First-principles data

Calculations on GaN4 [C2/m] with DFT-LDA yield a density of states within about 0.2 eV of the Fermi level of 0.307 states/eV per atom. With HSE, we obtain for UCu2Si2 [P4/nmm] a density of states within about 0.2 eV of the Fermi level of 0.242 states/eV per atom, a spin polarisation near the Fermi level of 35.65 % and a largest spin moment on one atom of 2.011 μB. Experimentally, UCu2Si2 (I4/mmm) has an ordered moment of 2 μB (for U, neutron powder diffraction). With r2SCAN+SOC, we obtain for WTiTe4 [Cm] a density of states within about 0.2 eV of the Fermi level of 0.614 states/eV per atom. Calculations on VMnFeIn [F-43m] with r²SCAN (remark: doubtful) yield a density of states within about 0.2 eV of the Fermi level of 0.717 states/eV per atom, a mean Fermi velocity of 2.464 10⁵ m/s, a spin polarisation near the Fermi level of -31.50 % and a largest spin moment on one atom of 3.625 μB. Calculations on YPtP [P-6m2] with vdW-DF3-opt1 yield a density of states within about 0.2 eV of the Fermi level of 0.389 states/eV per atom and a mean Fermi velocity of 5.200 10⁵ m/s. Calculations on RhPt2Cu4Ni [I4/mmm] (-1.5% biaxial strain in the (001) plane) with r²SCAN yield a density of states within about 0.2 eV of the Fermi level of 1.236 states/eV per atom, an energy relative to the unstrained cell of 3.017 meV/atom and a mean in-plane stress, positive in tension of -2.731 GPa. With GGA-PBEsol, we obtain for Sr2IrPt3In4 [P-4m2] (at 1.5 GPa) a density of states within about 0.2 eV of the Fermi level of 0.497 states/eV per atom. With r2SCAN-L, we obtain for Ni6PdCo [P4/mmm] a density of states within about 0.2 eV of the Fermi level of 1.204 states/eV per atom, a spin polarisation near the Fermi level of -75.18 % and a largest spin moment on one atom of 1.829 μB.